Formula & Symmetry & System & Theory & Remark & Maximum zone-center phonon frequency (no LO-TO splitting) [1/cm] & measured \\
\hline
NiCuSb2 & P-3m1 & - & DFT (PBEsol) & without LO-TO splitting & 240 & - \\
AlB2-type ZrB2 & P6/mmm & - & r2SCAN meta-GGA & without LO-TO splitting & 774 & - \\
Nb2VMn3 & P4/mmm & +3% equibiaxial strain in (110), other strain components zero & MACE-MPA-0 (machine-learned potential) & without LO-TO splitting & 238 & - \\
Ga3B2As4Sb & R3m & - & PET-MAD-S 1.6 (machine-learned potential) & without LO-TO splitting & 650 & - \\
anatase TiO2 & I41/amd & - & r2SCAN meta-GGA & without LO-TO splitting & 631 & highest zone-centre phonon = 639 cm⁻¹ (anatase, powder, Raman) \\
Sr3Lu2Ag2O5Se2 & I4/mmm & - & DFT (PBEsol) & without LO-TO splitting & 706 & - \\
Ca2AuCu & Fm-3m & - & vdW-DF-cx & without LO-TO splitting & 227 & - \\
CaY2Pt3 & P4/mmm & - & MACE-MPA-0 (machine-learned potential) & without LO-TO splitting & 203 & - \\
SiSn & P-6m2 & +1% equibiaxial strain in (0001) & DFT (PBEsol) & without LO-TO splitting & 431 & - \\
In2Ga2S5Se & C2 & under uniaxial strain of -1.5% in the [100] direction & HSE06 hybrid DFT & without LO-TO splitting & 358 & - \\
VPdNi2Ge2 & P4mm & - & SevenNet-0 (machine-learned potential) & without LO-TO splitting & 254 & - \\
K2HfCl2Br4 & C2/m & - & SevenNet-l3i5 (machine-learned potential) & without LO-TO splitting & 275 & - \\
CaMo2O4 & I41/amd & +1.2% uniaxial strain along [100] & r2SCAN meta-GGA & without LO-TO splitting & 592 & - \\
CrSi2-type TaGe2 & - & [0001], [1-100] shear strain component = +2.25% & DFT (PBEsol) & without LO-TO splitting & 251 & - \\
P2SSe2 & C2/m & - & rVV10 & without LO-TO splitting & 437 & - \\
Cs2RbAsF6 & Fm-3m & under uniaxial strain of +1.6% in the [110] direction & HSE06 hybrid DFT & without LO-TO splitting & 477 & - \\
Ag2CdSnS4 & Pm & under uniaxial strain of +4.5% in the [100] direction & DFT (PBEsol) & without LO-TO splitting & 336 & - \\
AlGaV2O8 & Cm & - & DFT (PBEsol) & without LO-TO splitting & 953 & - \\
TiTaWPt & F-43m & - & DFT (PBEsol) & without LO-TO splitting & 235 & - \\
In2AlBAs4 & Amm2 & +1.5% equibiaxial strain in (001) & DFT (PBEsol) & without LO-TO splitting & 520 & - \\
ZrAl3-type Pd3In & I4/mmm & - & PET-OMat-S (machine-learned potential) & without LO-TO splitting & 193 & - \\
HfSe3 & P21/m & -1.5% uniaxial strain along [010] & r²SCAN+D3(BJ) & without LO-TO splitting & 294 & unstrained HfSe3 (P21/m): highest zone-centre phonon = 296 cm⁻¹ (298 K, Ag mode, Raman) \\
Ca2ScRuO6 & Fm-3m & - & HSE06 hybrid DFT & not the ground state; without LO-TO splitting & 895 & - \\
Al4PAsSb2 & R3m & - & DFT (PBEsol) & without LO-TO splitting & 415 & - \\